Task: estimate the PET-OMat-S (machine-learned potential) result for Rh2CoCuAl4 in R-3m, rhombohedral.
Answer: shear modulus (Hill average) 33.79 GPa, Young's modulus (Hill average) 94.84 GPa, elastic constant C11 267.7 GPa, elastic constant C12 129.2 GPa, elastic constant C13 96.02 GPa and elastic constant C33 297.1 GPa

Q: What does HSE12 give for BaMoSe3 in Pm-3m, cubic?
A: The bulk modulus is 82 GPa.

Q: What does DFT (PBEsol) give for Sc3Ga2N5 in I-4m2, tetragonal?
A: The hole mass (harmonic mean over directions) is 1.054 m_e.

Task: estimate the PBEsol+DMFT result for PtAgRu6 in P2/m.
Answer: computed band gap 0.00 eV

Task: estimate the hybrid DFT (HSE06) result for SnGeSeTe in Pmmm, orthorhombic (under 1 GPa pressure).
Answer: computed band gap 0.00 eV

Task: estimate the hybrid DFT (HSE06) result for Sn2ZrPbO6 in P4mm, tetragonal (under 7.5 GPa pressure).
Answer: volume 13.4 Å³ per atom

Task: estimate the DFT (r2SCAN) result for RhNi6Cu5 in Immm.
Answer: density of states within about 0.4 eV of the Fermi level 1.002 states/eV per atom, spin polarisation near the Fermi level -50.63 % and largest spin moment on one atom 0.622 μB

Q: What does MACE-MPA-0 (machine-learned potential) give for Ta3PdSi3 in C2/m?
A: The formation energy is -0.47 eV per atom.

Q: What does DFT (PBEsol) give for Li2V2Se3S in P3m1, trigonal (lattice fixed to that of Li2Nb2Se3S)?
A: The shear modulus (Hill average) is 41.70 GPa, the Young's modulus (Hill average) is 99.27 GPa, the elastic constant C11 is 129.1 GPa, the elastic constant C12 is 29.99 GPa, the elastic constant C13 is 19.40 GPa and the elastic constant C33 is 93.24 GPa.

Task: estimate the DFT (r2SCAN) result for Cu2TiSeTe2 in Cmc21, orthorhombic.
Answer: volume 21.8 Å³ per atom

Q: What does AM05 give for Pu4YCo3 in I4/mcm (remark: doubtful)?
A: The magnetic moment is 2.46 μB per atom.

Q: What does DFT (PBEsol) give for Mo5CrN6 in C2/m, monoclinic (lattice fixed to that of Hf5CrN6)?
A: The density of states within about 0.4 eV of the Fermi level is 0.685 states/eV per atom, the spin polarisation near the Fermi level is 14.57 % and the largest spin moment on one atom is 2.550 μB.

In the lab, C18H8N4O2 (C2/m) shows a volume of 10.04 Å³/atom (296 K, diffraction).
Q: What does HSE06+D3(BJ) give for C18H8N4O2 in C2/m, monoclinic?
A: The volume is 9.8 Å³ per atom.

Q: What does MACE-MPA-0 (machine-learned potential) give for MnAl2SnO6 in R3, rhombohedral?
A: The elastic constant C44 is 71.22 GPa, the Poisson's ratio (Hill average) is 0.302, the longitudinal speed of sound in a polycrystal is 7.568 km/s, the transverse speed of sound in a polycrystal is 4.031 km/s and the elastic Debye temperature is 612.6 K.

Q: What does HSE06+D3(BJ) give for VS2H in R3m (on the lattice of TaS2H)?
A: The computed band gap is 0.95 eV.

Task: estimate the PET-MAD-S 1.6 (machine-learned potential) result for Ti6InBi in Pm-3 (remark: without LO-TO splitting).
Answer: highest zone-center phonon 284 cm⁻¹

As measured, unstrained SiC (4H, P63mc) has an electron mass of 0.36 m_e (300 K).
Task: estimate the DFT (r2SCAN) result for 4H-silicon carbide (under +1.2% shear between [1-100] and [0001]) (remark: doubtful).
Answer: electron effective mass 0.35 electron masses

Q: What does r2SCAN+rVV10 give for SnSSe in P63mc, hexagonal?
A: The bulk modulus is 35 GPa.

Task: estimate the DFT (PBEsol) result for Ba6Bi3N2 in I4/mmm.
Answer: density of states within about 0.4 eV of the Fermi level 1.127 states/eV per atom, shear modulus (Hill average) 9.66 GPa, Young's modulus (Hill average) 26.24 GPa, elastic constant C11 38.94 GPa, elastic constant C12 28.61 GPa and elastic constant C13 23.74 GPa

Q: What does DFT (r2SCAN) give for WMo2Ni2 in I4mm, tetragonal?
A: The computed band gap is 0.00 eV.

Task: estimate the rVV10 result for Zr4Ta4TeSe3 in I4mm, tetragonal.
Answer: lowest optical phonon at the zone centre (negative if imaginary) 55.13 cm⁻¹

Q: What does PET-OMat-S (machine-learned potential) give for Ta4Co5 in I4/mmm?
A: The bulk modulus is 219 GPa.

Q: What does DFT (r2SCAN) give for SrAg2GeS2Se2 in P1, triclinic (-3% (010) biaxial strain, out-of-plane dimension fixed)?
A: The mean distance to the nearest neighbour is 2.417 Å and the shortest distance from S to its first shell of neighbours is 2.207 Å.

Task: estimate the DFT (PBEsol) result for C15 TaCo2 in Fd-3m, cubic.
Answer: magnetic moment 0.19 μB per atom

Experiment gives MgWO4 (P2/c) a band gap of 4.06 eV (wolframite, monoclinic).
Task: estimate the hybrid DFT (HSE06) result for wolframite-type magnesium tungstate in P2/c, monoclinic.
Answer: computed smallest direct gap 4.977 eV

Q: What does TM give for Cr6PdGa in Pm-3, cubic?
A: The density of states within about 0.2 eV of the Fermi level is 0.872 states/eV per atom.

Q: What does hybrid DFT (HSE06) give for Sc3Au2Zn2Sn2 in Cm, monoclinic?
A: The density of states within about 0.2 eV of the Fermi level is 0.414 states/eV per atom.

Q: What does PBE0 give for calcium hexafluorosilicate (CaSiF6) in R-3, rhombohedral (-2% [0001] uniaxial strain)?
A: The computed band gap is 10.58 eV.

Task: estimate the PET-MAD-S 1.6 (machine-learned potential) result for CsRbNa2SeS in Amm2, orthorhombic.
Answer: transverse speed of sound in a polycrystal 1.816 km/s and elastic Debye temperature 192.7 K

Q: What does EAM (force field) give for TaCo2Al in Fm-3m (-0.5% biaxial strain in the (001) plane)?
A: The energy relative to the unstrained cell is -0.062 meV/atom and the mean in-plane stress, positive in tension is 0.180 GPa.

Q: What does GFN1-xTB (tight binding) give for NiRu7 in P-6m2, hexagonal (biaxial ε∥ = -0.5%, (10-10) plane)?
A: The volume is 13.8 Å³ per atom.

Experiment gives FeTe (P63/mmc) a volume of 17.67 Å³/atom (diffraction).
Task: estimate the PET-OMat-S (machine-learned potential) result for iron telluride (FeTe) in Fm-3m, cubic (remark: not the ground state).
Answer: volume 20.1 Å³ per atom